Simulation summary

Zr2SeTe3 (P3m1) (+1.2% uniaxial strain along [1-100]) was studied in rVV10, where its volume per atom equals 30.5 Å^3/atom.
PtNi₄ (C2/m, #12) (nonmagnetic calculation) was studied in DFT (PBEsol), where its unit-cell edge length a equals 8.339 Å, its length of lattice vector b equals 2.596 Å, its unit-cell edge length c equals 6.143 Å, its crystallographic density Dx equals 12.55 g cm⁻³ and its mean NN distance equals 2.449 Å.
RuCo₂Si₆ (P3̄m1, #164) was studied in MACE-MPA-0 (machine-learned potential), where its elastic stiffness constant C44 equals 46.84 GPa, its isotropic Poisson ratio (VRH) equals 0.406, its longitudinal wave velocity of the polycrystalline aggregate equals 6.480 km/s, its aggregate shear-wave velocity VS equals 2.572 km/s and its Debye temperature from elastic constants equals 362.7 K.
CsCl-type CsI (Pm-3m) was studied in PET-MAD-S 1.6 (machine-learned potential), where its Hill shear modulus equals 8.03 GPa, its Hill Young's modulus EH equals 19.68 GPa, its elastic stiffness constant C11 equals 25.04 GPa, its elastic stiffness constant C12 equals 5.35 GPa, its elastic stiffness constant C44 equals 7.01 GPa and its isotropic Poisson ratio (VRH) equals 0.225. Measurements on it find a shear modulus of 7.1 GPa (cubic, polycrystal, 293 K), a Young's modulus of 18 GPa, a C11 of 24.46 GPa (CsCl type, single crystal, 298 K, adiabatic), a C12 of 6.6 GPa (CsCl structure, 298 K, adiabatic), a C44 of 6.2 GPa (single crystal, 293 K, ultrasonic) and a Poisson's ratio of 0.255 (CsCl type, 286 K, Hill average from single-crystal constants, ultrasonic pulse).
HfTa₃O₈ (Immm, #71) was studied in DFT-LDA, where its theoretical band gap equals 0.00 eV.
ScPb₂TaO₆ (Amm2, #38) was studied in LAK, where its E_form equals -2.73 eV per atom.
Within HSE06@PBE, a two-dimensional crystal of SnPtSe₂S₂ is found to have an E_vac − E_CBM of 4.45 eV.
SnWTe4 (P3m1) was studied in rev-vdW-DF2, where its volume per atom equals 28.5 Å^3/atom.
Within DFT (PBE), ordered Mg₀.₂₅Cd₀.₂₅Zn₀.₅O (P3m1, #156) is found to have a unit-cell edge length a of 3.354 Å, a unit-cell edge length c of 11.01 Å, a crystallographic density Dx of 5.131 g cm⁻³, a mean NN distance of 2.014 Å, a distance from magnesium to the closest atom in its first coordination shell of 1.991 Å and a maximum distance from Mg to its first-shell neighbors of 2.018 Å.
Mg₄CBr₄ (I4/mmm, #139) was studied in GLLB-SC, where its electron band mass equals 0.21 m_e.
zinc blende CdTe was studied in PBE+D3(BJ), where its volume per atom equals 34.9 Å^3/atom. When CdTe (F-43m) is measured, the volume is 34.01 Å³/atom (diffraction).
Sn4S7Se (Cm) (-2% uniaxial strain along [001]) was studied in PBE+D3(BJ), where its volume per atom equals 22.7 Å^3/atom.
GeBiGaTe₄ (I4̄m2, #119) was studied in DFT-LDA, where its density of states within about 0.2 eV of the Fermi energy equals 0.590 states/eV per atom.
Within DFT (PBE), a two-dimensional crystal of ZrSnSSe₃ (uniaxial ε = +2.4% along the shortest lattice translation) is found to have a unit-cell edge length a of 3.848 Å, a length of lattice vector b of 6.628 Å, a mean NN distance of 2.631 Å, a vertical height h between the lowest and highest atoms of 3.269 Å, a distance from zirconium to the closest atom in its first coordination shell of 2.496 Å and a maximum distance from Zr to its first-shell neighbors of 2.809 Å.
VHfSSe3 (Pm) was studied in r²SCAN+rVV10, where its magnetic moment equals 0.19 μB per atom.
In2Ga5AlN8 (P3m1) (+0.8% biaxial strain in the (0001) plane) was studied in GFN1-xTB (tight binding), where its strain energy equals 1.001 meV per atom and its mean in-plane stress (negative in compression) equals 1.417 GPa.
SrBiO₂Cl (Cmcm, #63) was studied in PBE0@PBE, where its theoretical direct gap Eg,dir equals 5.519 eV. As measured, it has a band gap of 3.5 eV (powder).
Within MACE-MPA-0 (machine-learned potential), NiAgAl₂ (R3m, #160) ((0001)-plane biaxial strain: +3%) is found to have a strain energy of 12.68 meV per atom and a mean in-plane stress (negative in compression) of 4.194 GPa.
Within DFT (PBE), Hf₂ZrWN₄ (Cmmm, #65) is found to have a density of states within about 0.2 eV of the Fermi energy of 0.335 states/eV per atom.
Within DFT (PBE), SbGa₄AlN₆ (P3m1, #156) is found to have a volume per atom of 12.5 Å^3/atom.
Within DFT (PBE), ordered CuBr₀.₅I₀.₅ (Pmc2₁, #26) (remark: doubtful) is found to have an average ε∞ of 6.139.
Within PBE+U, YMnTlO₄ (P4/nmm, #129) is found to have a volume per atom of 14.4 Å^3/atom.
Within PBE+rVV10L, Al4Se3S (P3m1) is found to have a hole effective mass mh* harmonically averaged over directions of 0.452 m_e.
Within DFT (PBEsol), B1 AlN is found to have an aggregate shear-wave velocity VS of 7.612 km/s and a Debye temperature from elastic constants of 1227 K. Measurements on AlN (P63mc) find a Debye temperature of 1150 K (298 K). Measurements on AlN (wurtzite, P63mc) find a transverse speed of sound of 6333 m/s.